DFT results

Calculations on tetragonal carbon disulphide (P4$_{2}$/mnm) (at a pressure of 6 GPa) with HSE06+D3 yield a volume of 19.3 Å³/atom.
With DFT-PBEsol, we obtain for cubic NaAg$_{3}$HfO$_{4}$ (P$\bar{4}$3m) a volume of 19.3 Å³/atom.
With DFT-r2SCAN, we obtain for hexagonal TaGe (P6$_{3}$/mmc) a volume of 16.7 Å³/atom.
With DFT-PBEsol, we obtain for trigonal Sn$_{5}$Ge$_{10}$Pb (P3m1) a volume of 27.4 Å³/atom.
With DFT-r2SCAN, we obtain for cubic NbVBr$_{6}$ (Fm$\bar{3}$m) a volume of 34.8 Å³/atom.
With DFT-r2SCAN, we obtain for monoclinic CuHgAlSe$_{3}$ (Cm) a volume of 24.0 Å³/atom.
With DFT-r2SCAN, we obtain for tetragonal YVS$_{4}$ (I4$_{1}$/a) a volume of 21.8 Å³/atom.
With DFT-r2SCAN, we obtain for Hf5ZrC4N2 (C2/m) a volume of 12.3 Å³/atom.
With r2SCAN+D3(BJ), we obtain for rhombohedral Nb$_{2}$CSe$_{2}$ (R$\bar{3}$m) (-2% isotropic strain within the (0001) plane) a volume of 16.8 Å³/atom.
In the lab, WIr3 (P63/mmc) shows a volume of 14.35 Å³/atom (diffraction). Calculations on D019 WIr$_{3}$ with DFT-PBEsol yield a volume of 14.3 Å³/atom.
Calculations on hexagonal Zr$_{4}$RuAlC$_{2}$ (P$\bar{6}$m2) with DFT-r2SCAN yield a volume of 16.5 Å³/atom.
Experimentally, CaBr2 (Pnnm) has a volume of 32.74 Å³/atom (diffraction). Calculations on orthorhombic calcium dibromide (Pnma) with HSEsol+SOC yield a volume of 33.2 Å³/atom.